compound; symmetry; system; expt.; theory; calculated band gap [eV]
GaAl₃O₆; R-3; -; GaAl3O6 (alloy, R-3c): band gap 7.88 eV (film, XPS energy-loss onset); LDA; 4.5
TaMo; -; (010) film, about 14 Å thick ({110} on the underlying cubic axes), with Ti for the outermost Ta; -; GGA-PBE; 0.0